Calculations on Cs2TiCl4Br2 (C2/m, No. 12) with r2SCAN (remark: doubtful) yield an electron band mass of 3.25 m_e.
With r2SCAN, we obtain for cesium silver hydride (CsAgH3) (I4/mmm, No. 139) a computed VBM–CBM gap of 2.1 eV.
With PBEsol, we obtain for Ga4Al2BP7 (R3m, No. 160) a computed smallest valence-to-conduction band gap at the same k-point of 0.689 eV.
Calculations on Cs2Na2Mg4Sb3As (I4mm, No. 107) with r2SCAN+rVV10 (remark: doubtful: it includes the strain energy of another functional's geometry) yield a ΔE_mix vs. P4mm CsNaMg2Sb2 and P4mm CsNaMg2As2 of 16.39 meV atom⁻¹.
With PET-MAD-S 1.6+D3(BJ) (machine-learned potential), we obtain for ordered GaTe0.125Se0.875 (P3m1, No. 156) an E_f of -0.6 eV per atom.
Calculations on Cd2SeTe (R3m) with r2SCAN yield a cell volume per atom of 32 Å^3/atom.
With r2SCAN, we obtain for orthorhombic bismuth metasilicate (Cmc21, No. 36) (-2% [100] uniaxial strain) a static dielectric constant κ of 35. In experiments on unstrained Bi2SiO5 (orthorhombic, Cmc21), the static permittivity is 30.
Calculations on WO3 (Pm-3m) with HSE06 yield a cell volume per atom of 14 Å^3/atom. In the lab, WO3 (P21/c) shows a volume of 13.22 Å³/atom (diffraction).
Calculations on magnesium hafnium carbide (MgHf2C) (R-3m, No. 166) with r2SCAN+SOC yield an E_f of -0.6 eV per atom.
Calculations on YLuO3 (Pnma) (+4.5% biaxial strain in the (001) plane) with PBEsol yield a cell volume per atom of 14 Å^3/atom.
Calculations on W2N (P63/mmc) (+4.5% biaxial strain in the (10-10) plane, other dimensions held) with PET-MAD-S 1.6 (machine-learned potential) yield an energy relative to the unstrained structure of 105.1 meV atom⁻¹ and an average in-plane normal stress (+ tensile, − compressive) of 28.75 GPa.
Calculations on ordered Cd0.5Zn0.5O (P-4m2, No. 115) with r2SCAN yield an E_f of -1.4 eV per atom.
With PBEsol, we obtain for magnesium tin zinc telluride (MgSnZn2Te4) (C2/m, No. 12) a lowest zone-center optical phonon frequency (negative if imaginary) of 53.94 cm^-1.
Calculations on VNb4N5 (P-6m2) with HSE06 yield a N(E) within ~0.2 eV of E_F of 0.033 states/eV per atom, a shear modulus (VRH average) of 252.5 GPa, a Hill Young's modulus E_H of 611.7 GPa, an elastic tensor component C11 of 653.7 GPa, an elastic tensor component C12 of 211.5 GPa and an elastic tensor component C13 of 141.3 GPa.
With LDA, we obtain for the Ti-Fe-Co-Au compound TiFe2Co2Au (Imm2, No. 44) ((001)-plane biaxial strain: -1%) (remark: doubtful) a N(E) within ~0.2 eV of E_F of 0.864 states/eV per atom, a degree of spin polarisation around E_F of -40.57 % and a maximum spin magnetic moment on a single atom of 2.149 μ_B.
With HSE06, we obtain for the Ru-Ag compound RuAg3 (P-6m2, No. 187) (remark: doubtful) a magnetization M of 0.4 μB per atom.
With optB88-vdW, we obtain for HfTiSe2Te2 (P3m1, No. 156) ((0001)-plane biaxial strain: +2%) a cell volume per atom of 28 Å^3/atom.
With rev-vdW-DF2, we obtain for the Ti-Ta-W-Mo compound TiTaWMo (Pm, No. 6) (remark: doubtful: it includes the strain energy of another functional's geometry) an E_f of -0.1 eV per atom.
Calculations on lutetium copper oxide (LuCuO2) (R-3m, No. 166) ((10-10)-plane biaxial strain: +1%) with r2SCAN+D3(BJ)-ATM yield a computed smallest valence-to-conduction band gap at the same k-point of 2.983 eV.
Calculations on the V-Ru-Ir-Ga compound VRuIrGa (F-43m, No. 216) with r2SCAN+rVV10 yield a N(E) within ~0.2 eV of E_F of 0.680 states/eV per atom, an average band velocity magnitude at E_F of 1.775 10⁵ m/s, a degree of spin polarisation around E_F of 97.01 % and a maximum spin magnetic moment on a single atom of 1.071 μ_B.
With r2SCAN, we obtain for the Ta-Ru compound Ta2Ru (I4/mmm, No. 139) (remark: without LO-TO splitting) a maximum zone-center phonon frequency (no LO-TO splitting) of 204 cm^-1.
Calculations on BaAg2PtSi (I4mm) with optB86b-vdW yield a cell volume per atom of 22 Å^3/atom.
With PET-OMAD-S (machine-learned potential), we obtain for the Hf-Ir-In compound HfIr2In (I4/mmm, No. 139) an elastic tensor component C44 of 111.8 GPa, a ν_VRH of 0.298, a v_L (polycrystal) of 4.490 km/s, a polycrystalline shear wave velocity of 2.407 km/s and a Debye temperature (elastic) of 313.7 K.
Calculations on lithium tantalum nitride (LiTaN2) (I-42d, No. 122) with PET-MAD-S 1.6+D3(BJ) (machine-learned potential) yield a cell volume per atom of 13 Å^3/atom.